Computed values

Pd9Al2Cd (P-3m1) by HSE06 => atomic volume 15 Å^3/atom
Hg$_{4}$Se$_{3}$Te (#160), biaxial ε$_{∥}$ = -1.2%, (11-20) plane by PET-MAD-S 1.6 (machine-learned potential) => atomic volume 31 Å^3/atom
BeMg$_{2}$S$_{3}$ (#9) by r²SCAN-L => atomic volume 19 Å^3/atom
V$_{3}$W$_{2}$ (#139) by r2SCAN => atomic volume 14 Å^3/atom
ZnSnSb2 (I-42d) by PET-OMat-S+D3(BJ) (machine-learned potential) => atomic volume 31 Å^3/atom
Mg2AgGaS4 (I-42m) by r²SCAN+rVV10+SOC => atomic volume 22 Å^3/atom
Ag$_{5}$Sr (#216) by HSE06 => atomic volume 22 Å^3/atom [experiment: Ag5Sr (P6/mmm): volume = 21.47 Å³/atom (diffraction)]
MgPbSe$_{2}$ (#164) by optB88-vdW => atomic volume 26 Å^3/atom
BrCaO$_{6}$Tl (#149) by LDA => atomic volume 13 Å^3/atom
RbS$_{2}$Y (#164) by MS2 => atomic volume 28 Å^3/atom [experiment: RbS2Y (R-3m): volume = 26.95 Å³/atom (302 K, diffraction)]
AlPd$_{2}$V (#225) by PBEsol (remark: not the ground state) => atomic volume 14 Å^3/atom
BaO (P63/mmc) by r2SCAN => atomic volume 25 Å^3/atom
F$_{6}$NO$_{2}$Pt (#65), under an applied pressure of 6 GPa by r²SCAN+D3(BJ) => atomic volume 11 Å^3/atom
Cu$_{4}$Pd (#87), uniaxial [001] strain of +2.25% by r²SCAN+SOC => atomic volume 12 Å^3/atom [experiment: unstrained Cu4Pd (P42/m): volume = 12.44 Å³/atom (diffraction)]
Al$_{4}$FePd$_{3}$ (#123) by SOGGA => atomic volume 13 Å^3/atom
BeCd$_{2}$O$_{3}$ (#44) by mBEEF => atomic volume 13 Å^3/atom
Na2InRhCl6 (R3) by HSE06 => atomic volume 26 Å^3/atom
CsNbO$_{3}$ (#160) by LDA => atomic volume 14 Å^3/atom [experiment: CsNbO3 (P21/c): volume = 18.67 Å³/atom (diffraction)]
L12 HfPt$_{3}$, biaxial ε$_{∥}$ = -0.75%, (001) plane by LDA => atomic volume 15 Å^3/atom [experiment: unstrained HfPt3 (P63/mmc): volume = 15.83 Å³/atom (diffraction)]
GeIn$_{2}$STe$_{2}$ (#156) by AM05 => atomic volume 26 Å^3/atom
O$_{5}$SrTeZn (#15) by PBEsol => atomic volume 14 Å^3/atom
BiSSb$_{3}$Te$_{5}$ (#160) by optB88-vdW => atomic volume 32 Å^3/atom
infinite-layer CuO$_{2}$Sr (#123), biaxial ε$_{∥}$ = +0.8%, (001) plane by LDA => atomic volume 13 Å^3/atom
Rh7Ga (Fm-3m), +2.4% uniaxial strain along [001] by mBEEF => atomic volume 14 Å^3/atom
In$_{4}$Ni$_{2}$Y (#139) by WC => atomic volume 19 Å^3/atom
CaPb$_{2}$SnTe$_{4}$ (#10) by SevenNet-l3i5 (machine-learned potential) => atomic volume 34 Å^3/atom
Li$_{2}$Se$_{2}$SnSrTe$_{2}$ (#42) by PBEsol => atomic volume 27 Å^3/atom
AuMoNiTi (#99) by optB88-vdW => atomic volume 15 Å^3/atom
AsGa$_{6}$N$_{5}$ (#157) by HSE06 => atomic volume 13 Å^3/atom
HfZr2GeO8 (P-42m) by r2SCAN => atomic volume 11 Å^3/atom
GeMo$_{2}$ (#162) by r2SCAN => atomic volume 19 Å^3/atom
Ba2MgSbO6 (Fm-3m) by r2SCAN => atomic volume 14 Å^3/atom